With HSE03, we obtain for wurtzite magnesium sulphide in P63mc a theoretical VBM–CBM gap of 4.32 eV.
With PET-OMat-S (machine-learned potential), we obtain for Pt4SiGe3 in R3 a mean atomic volume of 16.4 A^3/atom.
Calculations on SrSnHfZrO6 in R3m with PBE (remark: doubtful) yield a harmonic average of the effective mass of holes over crystal directions of 1.267 mₑ.
Calculations on Li5TaO5 in C2/m with HSE06 yield a theoretical direct band gap of 5.364 eV.
With LDA, we obtain for TaCrN2 in P3m1 (ferromagnetic order) an electronic DOS in a window of about ±0.4 eV centered on the Fermi energy of 0.578 states/eV per atom, a spin polarization near E_F of -10.85 % and a maximum site-projected spin moment of 1.318 μB.
With PBEsol, we obtain for K5LiSe3 in P-62m a lowest zone-center optical phonon frequency (negative if imaginary) of 32.57 cm^-1.
With HSE06, we obtain for Na4SiO4 in P-1 a theoretical VBM–CBM gap of 4.79 eV.
Calculations on HfSi (hafnium monosilicide) in Cmcm with PBEsol yield a mean atomic volume of 19.5 A^3/atom. In the lab, HfSi (Pnma) shows a volume of 16.97 Å³/atom (diffraction).
With PBEsol, we obtain for ZrTi2N3 in P-3m1 (biaxially strained by +3% in the (10-10) plane) a c-axis length of 7.715 Å, a mass density of 6.007 g/cm3, an average nearest-neighbour interatomic distance of 2.144 Å, a minimum first-shell coordination distance d_min of N of 2.121 Å, a maximum first-shell bond length around nitrogen of 2.282 Å and a (10-10) out-of-plane strain of -1.961 %.
Calculations on SnC7 in P-43m with PBE yield a mean atomic volume of 8.2 A^3/atom.
Calculations on LiAgF2 in R-3m (uniaxial strain ∥ [1-100]: -3%, transverse dimensions constant) with RPBE yield an effective mass of electrons of 1.06 mₑ.
Calculations on Ba2ZrSnO6 in P4/mmm with PBEsol yield a lowest zone-center optical phonon frequency (negative if imaginary) of 82.28 cm^-1, a relative permittivity ε_r (electronic contribution, averaged over directions) of 4.700, a long-wavelength index of refraction (isotropic average) of 2.168 and a refractive index difference n_e − n_o of -0.007.